Simulation summary

We ran LDA on a freestanding sheet of HfZrSe4 (No. 12) (3 layers thick) and found that its ionization potential is 5.68 eV. We ran r²SCAN+D3(BJ) on a freestanding sheet of tetragonal CuI (5 layers thick) and found that its ionization potential is 4.79 eV. In experiments on CuI (F-43m), the ionisation energy is 6 eV (photoemission threshold). We ran PW91 on In5AlN6 (10-10) (No. 157) (t_film = 10.4 Å) and found that its ionization potential is 5.39 eV. We ran PBEsol+D3(BJ) on orthorhombic BaBr2 (001) (t_film = 14.8 Å) and found that its ionization potential is 6.20 eV. We ran HSE06@PBE on CdBiS2Br (010) (No. 12) (t_film = 6.0 Å) and found that its ionization potential is 6.32 eV. When Si3GeSn2 (100) (No. 44) (H-passivated thin film, t = 8.2 Å) is calculated with GGA-PBE, the ionization potential is 4.41 eV. We ran GGA-PBE on CuPt-ordered InGaAs2 (11-20) (No. 160) (t_film = 6.3 Å) and found that its ionization potential is 4.97 eV. When SnGeO4 (010) (No. 65) (t_film = 9.8 Å) is calculated with GGA-PBEsol, the ionization potential is 7.19 eV. When GeSi2N4 (010) (No. 11) (t_film = 7.4 Å) is calculated with PBE+D3(BJ), the ionization potential is 5.84 eV. We ran GGA-PBEsol on PdSeS (010) (No. 29) (t_film = 11.4 Å) and found that its ionization potential is 4.46 eV. When Lu2O3 (0001) (No. 164) (t_film = 16.9 Å) is calculated with PBE+D3, the ionization potential is 6.35 eV. We ran GGA-PBE on 2H-SiC (11-20) (H-passivated thin film, t = 7.7 Å) and found that its ionization potential is 5.15 eV. We ran r²SCAN on CdZnSSe (11-20) (No. 156) (t_film = 6.1 Å) and found that its ionization potential is 6.18 eV. When a (11-20)-oriented film of AlBN2 (≈7 Å thick, N → Sb substitution at the outermost N sites) is calculated with HSE06@PBE, the ionization potential is 5.42 eV. When orthorhombic ZnSiN2 (100) (t_film = 7.9 Å) is calculated with GGA-PBE, the ionization potential is 5.67 eV. We ran SCAN on MgGeN2 (11-20) (No. 156) (t_film = 9.6 Å) and found that its ionization potential is 5.04 eV. When CdPbSTe (11-20) (No. 160) (t_film = 8.4 Å) is calculated with HSE06@PBE, the ionization potential is 5.29 eV. When a freestanding sheet of SnBiSbTe4 (No. 160) (2 layers thick) is calculated with rev-vdW-DF2 (remark: doubtful), the ionization potential is 4.93 eV. When a sheet of P2Se3 (P21/c) (3 layers) is calculated with PBE+D4, the ionization potential is 5.24 eV. We ran WC on InSb (110) (t_film = 14.1 Å) and found that its ionization potential is 4.55 eV. Experimentally, it has an ionisation energy of 4.77 eV (single crystal, (110) face, photoelectric threshold). We ran r²SCAN on beta-Si3N4 (0001) (No. 176) (t_film = 7.3 Å) and found that its ionization potential is 6.01 eV. When InGaNAs (11-20) (No. 156) (t_film = 3.8 Å) is calculated with GGA-PBE, the ionization potential is 5.29 eV. When Ge2STe (010) (No. 8) (t_film = 8.0 Å) is calculated with LDA, the ionization potential is 5.03 eV. When delafossite CuInO2 (11-20) (No. 166) (t_film = 10.1 Å) is calculated with HSE, the ionization potential is 5.26 eV. When a (001)-oriented film of KCl (≈12 Å thick, K → Tl substitution at the outermost K sites) is calculated with GGA-PBEsol, the ionization potential is 5.31 eV. When a sheet of Ga2TeSe (under +0.5% of biaxial strain in its plane) is calculated with WC (remark: doubtful), the ionization potential is 5.73 eV. We ran PBE+D3(BJ) on a freestanding sheet of ZrAsBr (No. 156) (3 layers thick) (remark: doubtful) and found that its ionization potential is 6.01 eV. We ran GGA-PBEsol on a freestanding sheet of GeBiSbS4 (No. 160) (1 monolayer) (remark: doubtful) and found that its ionization potential is 5.85 eV. We ran HSE on Ba2Si (111) (No. 225) (t_film = 18.5 Å) (remark: doubtful: the step to a band edge, which was taken from another method's bands, may not hold here) and found that its ionization potential is 2.14 eV. We ran GGA-PBEsol on CrTaO4 (110) (No. 109) (t_film = 7.0 Å) and found that its ionization potential is 6.02 eV. We ran GGA-PBEsol on the (110) facet of sphalerite (ZnS) (t_film = 13.3 Å) and found that its ionization potential is 6.03 eV. As measured, it has an ionisation energy of 7.5 eV ((110) face, photoemission). We ran LDA on the (010) surface of brookite TiO2 (Pbca) (9.3 Å film) and found that its ionization potential is 8.19 eV. In the lab, TiO2 (anatase, I41/amd) shows an ionisation energy of 7.3 eV (valence band maximum relative to vacuum).